Calculated properties

Crystal	Space group	System	Theory	Remark	Result	expt.
Ca3Ga3TaSi2O14 (CTGS)	P321, No. 150	-	PBE+D3	-	K0 106 GPa	-
scheelite-type BaWO4	I41/a	-	DFT (LDA)	-	mean atomic volume 15.7 Å^3/atom	-
γ-germanium nitride	Fd-3m, No. 227	-	revPBE+D3	-	single-crystal elastic constant C33 370 GPa; single-crystal elastic constant C44 223 GPa; single-crystal elastic constant C66 223 GPa	-
rhombohedral titanium trifluoride	-	-	r2SCAN-L	in its own antiferromagnetic order	magnetic moment 0.00 Bohr magnetons per atom	-
Mn7SiO12	I41/acd	-	hybrid DFT (HSE06)	-	polycrystalline shear modulus G 76.3 GPa; orientation-averaged Young's modulus 202 GPa; isotropic Poisson's ratio 0.323; single-crystal elastic constant C11 286 GPa; single-crystal elastic constant C12 134 GPa; single-crystal elastic constant C13 138 GPa	-
filled skutterudite CeFe4P12	Im-3, No. 204	structure from r2SCAN relaxation	LC-ωPBE	-	calculated electronic band gap 5.00 eV	band gap 0.15 eV (optical spectroscopy)
NaCl-type strontium sulfide	-	geometry optimized at the r²SCAN+rVV10 level	G0W0@r2SCAN	-	calculated minimum direct energy gap 4.91 eV	smallest direct gap 4.83 eV (NaCl structure, 2 K, at X)
Mn5Si3-type Zr5Si3	-	-	PBE+D3	-	a-axis length 7.918 Å; unit-cell parameter c 5.501 Å	a = 7.87, c = 5.547 Å (Mn5Si3 type)
CsH2PO4 (cesium dihydrogen phosphate)	P21/m, No. 11	-	r2SCANh	-	polycrystalline shear modulus G 10.8 GPa; orientation-averaged Young's modulus 28.1 GPa; isotropic Poisson's ratio 0.306; single-crystal elastic constant C11 83.2 GPa; single-crystal elastic constant C12 12.7 GPa; single-crystal elastic constant C13 9.9 GPa	-
CdI2-type vanadium(II) chloride	P-3m1, No. 164	-	SCAN	in its own antiferromagnetic order	magnetic moment 0.00 Bohr magnetons per atom	-
corundum-type titanium(III) oxide	-	-	optB86b-vdW	-	polycrystalline shear modulus G 88.8 GPa; orientation-averaged Young's modulus 235 GPa; isotropic Poisson's ratio 0.326; single-crystal elastic constant C11 345 GPa; single-crystal elastic constant C12 170 GPa; single-crystal elastic constant C13 171 GPa	shear modulus 94.5 GPa, Poisson's ratio 0.302 (α-Al2O3 type, 296 K, Hill average of single-crystal constants, ultrasonic pulse)
hafnium indium carbide MAX phase	-	-	r2SCAN0	-	a-axis length 3.311 Å; unit-cell parameter c 14.754 Å	a = 3.31 Å (powder, X-ray diffraction)
2H-tungsten diselenide	-	-	revTPSS	-	mean atomic volume 21.0 Å^3/atom	volume 20.15 Å³/atom (diffraction)
GdAs	Fm-3m	-	optB86b-vdW	-	calculated electronic band gap 0.00 eV	-
rock salt potassium bromide	-	-	DFT (PBEsol)	of the electrons alone, at long wavelengths	refractive index (RI) 1.62; birefringence 0.000	refractive index 1.54 (IR window material)
Ti2AlC MAX phase	-	-	r2SCAN-L	-	E_f -0.76 eV atom⁻¹	-
rock salt silver bromide	Fm-3m, No. 225	-	RPBE	-	calculated minimum direct energy gap 2.41 eV	AgBr (phase not stated): smallest direct gap 4.44 eV (4.2 K, exciton peak plus binding energy, optical absorption)
K2CuGa3Se6	C2/c	-	hybrid DFT (HSE06)	-	calculated electronic band gap 2.30 eV	-
ZrSnS3	Pnma, No. 62	-	r2SCAN+D3	the highest polar mode's	transverse optical phonon frequency at the Γ point 338 1/cm	-
Ba2ZnV2O8	P21/c	-	HSEsol	-	a-axis length 7.842 Å; b lattice parameter 16.025 Å; unit-cell parameter c 6.106 Å; lattice angle β 90.41 °	-
ZnCr2Se4	Fd-3m	-	rVV10	-	mean atomic volume 21.6 Å^3/atom	-
BaMn2Sb2	I4/mmm, No. 139	-	BEEF-vdW	-	E_f -0.50 eV atom⁻¹	-
cubic indium phosphide	F-43m, No. 216	-	PBE+D3	-	vL 4.75 km/s; shear wave velocity 2.57 km/s; Debye temperature 287 K	longitudinal speed of sound 5.16 km/s, transverse speed of sound 3.1 km/s, Debye temperature 322 K (referred to 0 K)
EuB6 (europium hexaboride)	Pm-3m, No. 221	-	vdW-DF3-opt2	-	magnetic moment 0.97 Bohr magnetons per atom	net moment 1 μB/atom
Pb5S2I6	C2/m	-	r2SCAN+rVV10, corrected for spin-orbit coupling	-	calculated minimum direct energy gap 1.63 eV	optical gap 2.0 eV (approximate value, reflection spectra)
LaOs4Sb12	Im-3, No. 204	-	r2SCANh	-	mean atomic volume 23.9 Å^3/atom	-
MnI2 (manganese iodide)	P-3m1, No. 164	-	PBE0	-	spin magnetic moment μS on the manganese atom 4.63 μB	ordered moment 4.6 μB (hexagonal, for Mn, neutron diffraction)
full-Heusler Ni2HfSn	-	-	LAK	-	vL 4.63 km/s; shear wave velocity 2.28 km/s; Debye temperature 299 K	Debye temperature 280 K (calorimetric, low-temperature specific heat)
Mn3Ta2O8	I41/a, No. 88	-	vdW-DF-cx	-	calculated minimum direct energy gap 1.61 eV	-
KSbSe2	P-1, No. 2	geometry optimized at the r²SCAN+rVV10 level	DD-r2SCANH with spin-orbit coupling	-	calculated minimum direct energy gap 2.42 eV	-
orthorhombic barium bromide	Pnma, No. 62	-	BEEF-vdW	-	a-axis length 8.447 Å; b lattice parameter 5.100 Å; unit-cell parameter c 10.143 Å	a = 8.276, b = 4.956, c = 9.919 Å (diffraction, on the paper's own axes)
cubic Laves phase LaIr2	-	-	LAK	-	mean atomic volume 19.8 Å^3/atom	volume 18.92 Å³/atom (diffraction)